Mo3TlN (space group Pm-3m), cell parameters taken from Ti3TlN by PBEsol => calculated band gap Eg 0.00 eV
Mg2TiSiO6 (space group R3) by r2SCAN+D3(BJ) => calculated band gap Eg 3.95 eV
CdSnO2 (space group P4mm), at 2 GPa by HSE06@PBE => calculated band gap Eg 0.85 eV
ordered Ge0.4Si0.6 (space group C2/m) by HSE06@PBE => calculated band gap Eg 1.05 eV
CoNiAl2 (space group P4/mmm) by MS2 => calculated band gap Eg 0.00 eV
KMo2AgC2 (space group P-6m2), +1.5% uniaxial strain parallel to [0001] by RPBE => calculated band gap Eg 0.00 eV
wurtzite aluminum phosphide (space group P6_3mc) by HSE06@PBE => calculated band gap Eg 2.68 eV [experiment: AlP (F-43m): band gap 2.42 eV (298 K)]
tetragonal perovskite lead titanate by PBEsol+U => calculated band gap Eg 1.91 eV
B2NP (space group P3m1) by revTPSS => calculated band gap Eg 0.20 eV
ordered LiCl0.5I0.5 (space group R-3m), -1.2% isotropic strain within the (10-10) plane by GW (G0W0@PBE) => calculated band gap Eg 5.21 eV
Li2SrNb2O7 (space group I4/mmm) by WC => calculated band gap Eg 1.55 eV
In2YAlN4 (space group Pm) by GW (G0W0@PBEsol) => calculated band gap Eg 1.49 eV
PHF2 (space group P212121), at 1.5 GPa by LDA => calculated band gap Eg 2.60 eV
MgYAuCd (space group F-43m), cell parameters taken from MgYAuIn by LAK => calculated band gap Eg 0.00 eV
Mg2TiSnO6 (space group R3) by LDA+U => calculated band gap Eg 3.23 eV
dolomite-type SrB2SnO6 (space group R-3) by HSE06@PBE => calculated band gap Eg 5.36 eV
Cd8SSeTe6 (space group Pmm2), +1% biaxial strain in the (100) plane, other dimensions held by HSE06@PBE => calculated band gap Eg 1.06 eV
titanium dioxide (space group P6_222) by B3LYP => calculated band gap Eg 5.12 eV [experiment: TiO2 (phase not stated): band gap 3.03 eV (0 K)]
open-framework silicon (Si24) (space group Cmcm), at 4 GPa by GLLB-SC => calculated band gap Eg 0.85 eV [experiment: Si (Si24, orthorhombic, Cmcm) at ambient pressure: band gap 1.3 eV (direct, approximate value)]
TiNbGe4 (space group Amm2) by PBEsol+SOC => calculated band gap Eg 0.00 eV
Ca3SiTe (space group P3m1), on the lattice of Ca3SiSe by WC (remark: doubtful: the gap is so narrow that the bands may be crossed or inverted) => calculated band gap Eg 0.13 eV
Ta3VN4O4 (space group Cm) by HSE03 => calculated band gap Eg 2.17 eV
Si2GeO6 (space group C222), +2% isotropic strain within the (001) plane by HSE06@PBE => calculated band gap Eg 6.57 eV
Zn3SiO5 (space group R3m) by LAK => calculated band gap Eg 1.55 eV
lutetium tantalate (space group P-4m2), at 20 GPa by PBEsol => calculated band gap Eg 1.87 eV
PtPbSi (space group F-43m) by rVV10 => calculated band gap Eg 0.00 eV
WMo2 (space group C2/m) by optB88-vdW => calculated band gap Eg 0.00 eV
LaNi2Ge2 (space group I4/mmm) by rVV10 => calculated band gap Eg 0.00 eV [experiment: band gap 0 eV (a metal, no gap)]
Be (space group P63/mmc), +1.6% biaxial strain in the (0001) plane, other dimensions held by PBEsol => calculated band gap Eg 0.00 eV [experiment: unstrained Be (P63/mmc): band gap 0 eV (a metal, no gap)]
LiC12, sheet by LDA => calculated band gap Eg 0.00 eV
ordered Ta0.5Nb0.5N (space group P321), +1.5% uniaxial strain parallel to [1-100] by PBE => calculated band gap Eg 0.00 eV
InGa2Al3As6 (space group Pm) by PBE0@PBE => calculated band gap Eg 2.48 eV